Hf3SnO8 (space group P-43m, No. 215) was studied in r²SCAN, where its calculated density equals 9.794 g/cm^3, its average nearest-neighbor distance equals 2.058 Å, its unit-cell edge length a equals 5.099 Å and its average distance from the Sn site to its 4 nearest neighbors equals 1.971 Å.
Within PBE, BaH2 (space group Fm-3m) is found to have a V/N of 21.2 Å3/atom. Measurements on BaH2 (Pnma) find a volume of 18.54 Å³/atom (diffraction).
Al4SbAs3 (space group P-43m) (+1.5% biaxial strain in the (001) plane, other dimensions held) was studied in MACE-MPA-0+D3(BJ) (machine-learned potential) (remark: without LO-TO splitting), where its highest optical phonon frequency at Γ equals 328 cm-1.
CdIn (space group P-6m2, No. 187) was studied in PBE (remark: without LO-TO splitting), where its highest optical phonon frequency at Γ equals 99 cm-1.
Within PBE, BaSrGa8 (space group C2/m, No. 12) ([100] axis strained uniaxially by -1%) is found to have a density of electronic states g(E) within roughly 0.2 eV on either side of the Fermi level of 0.260 states/eV per atom, an E(ε) − E(0) of 0.468 meV atom⁻¹ and a tension-positive uniaxial stress of -0.674 GPa.
Within PBEsol, HfNbAlC (space group P-3m1, No. 164) ([0001] axis strained uniaxially by +1.5%) is found to have a density of electronic states g(E) within roughly 0.2 eV on either side of the Fermi level of 0.326 states/eV per atom, an E(ε) − E(0) of 2.402 meV atom⁻¹ and a tension-positive uniaxial stress of 3.536 GPa.
Ni9GaAl2 (space group P4/mmm, No. 123) was studied in SevenNet-l3i5 (machine-learned potential), where its B_0 equals 192 GPa.
Within MACE-MPA-0 (machine-learned potential), tetragonal calcium titanate perovskite is found to have a V/N of 11.5 Å3/atom. In experiments on CaTiO3 (I4/mcm), the volume is 11.76 Å³/atom (298 K, diffraction).